When layered lithium niobite is calculated with WC, the calculated widest gap in the density of states around E_F is 2.094 eV and the calculated HOMO-LUMO gap is 1.648 eV. When Ca5Ge3O11 (P-1) is calculated with HSE06 hybrid DFT, the calculated widest gap in the density of states around E_F is 5.192 eV and the calculated HOMO-LUMO gap is 5.192 eV. When HfSSe (P1, No. 1) is calculated with HISS, the calculated widest gap in the density of states around E_F is 1.767 eV and the calculated HOMO-LUMO gap is 1.767 eV. When AgCu2PS4 (Pmn21, No. 31) is calculated with SCAN+rVV10, the calculated widest gap in the density of states around E_F is 1.492 eV and the calculated HOMO-LUMO gap is 1.492 eV. We ran DFT (PBEsol) on AuRhO2 (P63/mmc, No. 194) and found that its calculated widest gap in the density of states around E_F is 0.348 eV and its calculated HOMO-LUMO gap is 0.348 eV. When a neutral Mo monovacancy (V_Mo) in a sheet of HfMo2O8 (hafnium molybdate) (33-atom cell) is calculated with HSE06 hybrid DFT (remark: doubtful), the calculated widest gap in the density of states around E_F is 2.150 eV. When a Br-for-Te substitution (Br_Te) in RbSbTe2 (R-3m, No. 166) (1 in 14) is calculated with r2SCAN meta-GGA, the calculated widest gap in the density of states around E_F is 0.879 eV and the calculated HOMO-LUMO gap is 0.000 eV. We ran HSE06 hybrid DFT on a Cl-for-Te substitution (Cl_Te) in W2Se3Te (Pmm2, No. 25) (1 in 4) and found that its calculated widest gap in the density of states around E_F is 0.985 eV and its calculated HOMO-LUMO gap is 0.000 eV. As measured, ZnSnP2 (chalcopyrite, I-42d) has a band gap of 1.45 eV (300 K, direct, undoped). We ran HSE06 hybrid DFT on a Br-for-P substitution (Br_P) in chalcopyrite zinc tin phosphide (25% Br) and found that its calculated widest gap in the density of states around E_F is 0.594 eV and its calculated HOMO-LUMO gap is 0.594 eV. We ran DFT-LDA on a Cl-for-F substitution (Cl_F) (site 3 of 3) in SrGaF5 (C2/c, No. 15) (1 in 20) and found that its calculated widest gap in the density of states around E_F is 4.407 eV and its calculated HOMO-LUMO gap is 4.407 eV. We ran r2SCAN-L on a Cu-for-Mg substitution (Cu_Mg) in MgCd2HgTe4 (Pm, No. 6) (1 in 4) and found that its calculated widest gap in the density of states around E_F is 0.689 eV and its calculated HOMO-LUMO gap is 0.000 eV. We ran DD-r2SCANH on RbScTl2Cl6 (R3) and found that its calculated widest gap in the density of states around E_F is 6.257 eV and its calculated HOMO-LUMO gap is 6.257 eV. When undoped SiO2 (quartz, P3121) is measured, the band gap is 9.0 eV (approximate). When a Mg-for-Si substitution (Mg_Si) (site 2 of 2) in SiO2 (silica) (P-1, No. 2) (1 in 12) is calculated with HSE06 hybrid DFT, the calculated widest gap in the density of states around E_F is 4.809 eV, the calculated HOMO-LUMO gap is 1.067 eV, the total spin moment m_s of the cell is 2 Bohr magnetons and the maximum local spin moment is 0.586 Bohr magnetons. When BeSiP2 (I-42d) is calculated with DD-RSH-CAM, the calculated widest gap in the density of states around E_F is 1.954 eV and the calculated HOMO-LUMO gap is 1.954 eV. When Ca5H5BrCl9 (P1, No. 1) (close pair) is calculated with HISS+SOC, the calculated widest gap in the density of states around E_F is 7.553 eV and the calculated HOMO-LUMO gap is 7.553 eV. When an Al-for-Zn substitution (Al_Zn) in CdHgZn2Te4 (Pmm2, No. 25) (1 in 8) is calculated with r2SCAN meta-GGA, the calculated widest gap in the density of states around E_F is 0.838 eV and the calculated HOMO-LUMO gap is 0.000 eV. When a neutral O monovacancy (V_O) (2-fold site) in BaPbHf2O6 (Amm2, No. 38) (30-atom cell) is calculated with r2SCAN meta-GGA, the calculated widest gap in the density of states around E_F is 1.595 eV and the calculated HOMO-LUMO gap is 1.207 eV. When Cd3ZnSn2O8 (Pm, No. 6) is calculated with vdW-DF2, the calculated widest gap in the density of states around E_F is 0.754 eV and the calculated HOMO-LUMO gap is 0.754 eV. Experimentally, SnS2 (P-3m1) has a band gap of 2.48 eV (2H polytype, hexagonal layered, single crystal, 0 K, FTIR optical absorption). When berndtite (tin disulfide) (P-3m1, No. 164) is calculated with GLLB-SC, the calculated widest gap in the density of states around E_F is 2.638 eV and the calculated HOMO-LUMO gap is 2.638 eV. We ran AM05 on a neutral In monovacancy (V_In) (site 3 of 6) in a sheet of In6Ga2TeSe7 (32-atom cell) and found that its calculated widest gap in the density of states around E_F is 0.767 eV and its calculated HOMO-LUMO gap is 0.000 eV. When a Na-for-Li substitution (Na_Li) (4-fold site) in K2Li3I5 (C2/m, No. 12) (1 in 9) is calculated with HSE06+SOC, the calculated widest gap in the density of states around E_F is 4.554 eV and the calculated HOMO-LUMO gap is 4.554 eV. As measured, undoped SiC (2H, P63mc) has a band gap of 3.3 eV (298 K, indirect, approximate). We ran r2SCAN+D3(BJ) on a Pb-for-Si substitution (Pb_Si) in 2H-silicon carbide (4.17% Pb) and found that its calculated widest gap in the density of states around E_F is 2.688 eV and its calculated HOMO-LUMO gap is 2.688 eV. When an Al-for-P substitution (Al_P) in Ag3PSe4 (Pmn21, No. 31) (1 in 4) is calculated with DFT (PBEsol), the calculated widest gap in the density of states around E_F is 0.458 eV and the calculated HOMO-LUMO gap is 0.000 eV. When CaIn2TiO6 (R3) is calculated with HSE06 hybrid DFT, the calculated widest gap in the density of states around E_F is 4.308 eV and the calculated HOMO-LUMO gap is 4.308 eV. When Cr2S3Se (P3m1, No. 156) is calculated with HISS, the calculated widest gap in the density of states around E_F is 0.362 eV and the calculated HOMO-LUMO gap is 0.362 eV. When Ca substituting for Mg in Mg2AgAlS4 (I-42m) (1 in 16) is calculated with GAM, the calculated widest gap in the density of states around E_F is 2.756 eV and the calculated HOMO-LUMO gap is 2.756 eV. We ran HSE06 hybrid DFT on a neutral O vacancy (site 3 of 7) in Rb2Ti6O13 (C2/m) (42-atom cell) and found that its calculated widest gap in the density of states around E_F is 2.847 eV, its calculated HOMO-LUMO gap is 0.906 eV, its total spin moment m_s of the cell is 2 Bohr magnetons and its maximum local spin moment is 0.522 Bohr magnetons. When SnPt4S10 (P-1, No. 2) is calculated with B3LYP, the calculated widest gap in the density of states around E_F is 2.016 eV and the calculated HOMO-LUMO gap is 2.016 eV. When undoped AgAlO2 (orthorhombic β, Pna21) is measured, the band gap is 2.95 eV. We ran HSE06 hybrid DFT on a Li-for-Ag substitution (Li_Ag) in orthorhombic silver aluminate (1 in 8) and found that its calculated widest gap in the density of states around E_F is 2.536 eV and its calculated HOMO-LUMO gap is 2.536 eV. Measurements on undoped CaF2 (Fm-3m) find a band gap of 12.6 eV. We ran sX-LDA on an O-for-F substitution (O_F) in fluorite calcium fluoride (12.5% O) (remark: doubtful: the cell's symmetry or starting geometry may have kept it from a lower structure) and found that its calculated widest gap in the density of states around E_F is 5.601 eV and its calculated HOMO-LUMO gap is 0.000 eV. We ran HSE06 hybrid DFT on a Lu-for-Ag substitution (Lu_Ag) in AgBC4N4 (silver tetracyanoborate) (P-43m, No. 215) (1 in 4) and found that its calculated widest gap in the density of states around E_F is 4.587 eV, its calculated HOMO-LUMO gap is 0.694 eV and its total spin moment m_s of the cell is 2 Bohr magnetons. When NaLi2AsO4 (Pmn21, No. 31) is calculated with HSE06 hybrid DFT, the calculated widest gap in the density of states around E_F is 6.154 eV and the calculated HOMO-LUMO gap is 6.154 eV.